DFT results

Formula, Space group, System, measured, Functional, Remark, Result
BaZn, #221, using the BaHg cell parameters, -, DFT-LDA, -, calculated energy gap 0.00 eV
titanium monophosphide, #194, -, -, DFT (r2SCAN), doubtful, λep 0.357
TaW2Ti, Pmmm, -, -, EAM (force field), without LO-TO splitting, highest Γ-point phonon frequency 282 1/cm
rock-salt barium sulphide, -, (001) plane strained biaxially by +0.5%, unstrained BaS (Fm-3m): volume = 32.58 Å³/atom (diffraction), DFT (PBEsol), -, volume 32.2 Å³ per atom
vanadium, #229, pressure: 12 GPa, "V (Im-3m) at ambient pressure: plasma energy = 4.92 eV (from infrared Drude fit, optical)", DFT (r2SCAN), -, mean density of states in a window of roughly ±0.2 eV centred on EF 1.565 states/eV per atom; Fermi velocity averaged over the Fermi surface 4.408 10⁵ m/s; intraband plasma frequency ωp (isotropic average) 8.719 eV; ρ0λ averaged over transport directions 3.339 10⁻¹⁶ Ω m²
WMoIrPt, #25, -, -, DFT-LDA, -, calculated energy gap 0.00 eV
cubic barium tin oxide, -, -, -, DFT (PBE), -, minimum optical phonon frequency ω_min at the Γ point (imaginary modes negative) 113.8 1/cm
indium(III) phosphide, -, -, "a = 5.869 Å (zincblende, table headed low temperature), density = 4.78 g/cm³ (single crystal, 298 K)", DFT (PBEsol), -, cell parameter a 5.879 Å; D_calc 4.766 g/cm³; average nearest-neighbour interatomic distance 2.546 Å
antifluorite sodium telluride, -, uniaxially strained by -1% along [001], unstrained Na2Te (Fm-3m): volume = 32.42 Å³/atom (diffraction), DFT (PBEsol), -, volume 31.7 Å³ per atom
L12 PdCu3, #221, (001) plane strained biaxially by +1.6%, -, MEAM (force field), -, minimum optical phonon frequency ω_min at the Γ point (imaginary modes negative) 114.3 1/cm
Ti2RuMo, P4/mmm, -, -, DFT (r2SCAN), -, mean density of states in a window of roughly ±0.2 eV centred on EF 0.771 states/eV per atom; Fermi velocity averaged over the Fermi surface 4.976 10⁵ m/s; polycrystalline shear modulus in the Voigt-Reuss-Hill approximation 79.40 GPa; E_Hill 210.8 GPa; C11 334.1 GPa; C12 156.2 GPa
Pt2Ga3, #164, using the Pt2Cu3 cell parameters, -, DFT (PBE), -, mean density of states in a window of roughly ±0.2 eV centred on EF 0.212 states/eV per atom
Ta2NbN3, #174, -, -, rVV10, doubtful, mean density of states in a window of roughly ±0.2 eV centred on EF 0.110 states/eV per atom
B2 ScCd, Pm-3m, -, -, DFT-LDA, -, K0 85 GPa
beta-beryllia, -, -, BeO (P63mc): band gap = 10.6 eV, GW (G0W0@PBE), -, calculated energy gap 10.00 eV
defect chalcopyrite zinc gallium selenide, -, -, "ZnGa2Se4 (defect stannite, I-42m): bulk modulus = 47 GPa (powder, 300 K, high-pressure X-ray diffraction)", DFT (PBEsol), -, K0 43 GPa
Sn2GeSi, #115, -, -, MS2, -, volume 27.7 Å³ per atom
TiRuIrAl, #216, -, -, DFT (PBEsol), without LO-TO splitting, highest Γ-point phonon frequency 330 1/cm
NbAl, #164, -, -, DFT-LDA, -, mean density of states in a window of roughly ±0.2 eV centred on EF 0.693 states/eV per atom; Fermi velocity averaged over the Fermi surface 4.137 10⁵ m/s
rock-salt calcium sulphide, -, uniaxially strained by -2% along [001], -, DFT (PBEsol), -, isotropic Poisson ratio (VRH) 0.228; longitudinal sound speed in the polycrystalline material 6.728 km/s; polycrystalline shear wave velocity 3.992 km/s; θD from the mean sound velocity 469.7 K
CoPtNiAl3, #99, -, -, DFT (PBE), doubtful: it includes the strain energy of another functional's geometry, formation energy -0.69 eV per atom
K2HI, #123, -, -, DFT (PBEsol), -, D_calc 2.316 g/cm³; average nearest-neighbour interatomic distance 3.329 Å; avg. distance from I to its 6 NNs 3.331 Å; avg. distance from H to its 6 NNs 3.331 Å
VZr2CN2, #156, -, -, DFT (PBEsol), -, K0 266 GPa
Ba2SO, #123, -, -, DFT (PBEsol), -, θD from the mean sound velocity 272.9 K
NiAs-type lanthanum monoiodide, -, -, -, DFT-LDA, -, mean density of states in a window of roughly ±0.2 eV centred on EF 0.546 states/eV per atom; Fermi velocity averaged over the Fermi surface 3.996 10⁵ m/s
BaCO3, R3m, +3% uniaxial strain along [0001], -, HSE06@PBE, -, calculated minimum direct energy gap 6.530 eV
O3-NaScO2, -, -, -, DFT (PBEsol), -, CBM effective mass 1.11 m0
α-germanium monotelluride, -, (0001) plane strained biaxially by +0.8%, unstrained GeTe (Fm-3m): volume = 27.16 Å³/atom (diffraction), DFT (r2SCAN), -, volume 28.1 Å³ per atom
K2AgP, #63, -, -, DFT (PBEsol), -, K0 25 GPa
cubic lithium iodide, -, (001) plane strained biaxially by +0.75%, -, CHGNet 0.3.0+D3(BJ) (machine-learned potential), -, E(ε) − E(0) 0.336 meV per atom; mean in-plane stress σ∥ (positive = tensile) 0.238 GPa
Ni3Pb2O2, #166, -, -, DFT (PBEsol), -, C33 71.58 GPa; C44 32.16 GPa; isotropic Poisson ratio (VRH) 0.289; longitudinal sound speed in the polycrystalline material 3.237 km/s; polycrystalline shear wave velocity 1.762 km/s; θD from the mean sound velocity 234.5 K
3C-silicon carbide, #216, pressure: 8 GPa, "SiC (β, F-43m) at ambient pressure: bulk modulus = 220 GPa", PET-OMAD-S (machine-learned potential), -, K0 244 GPa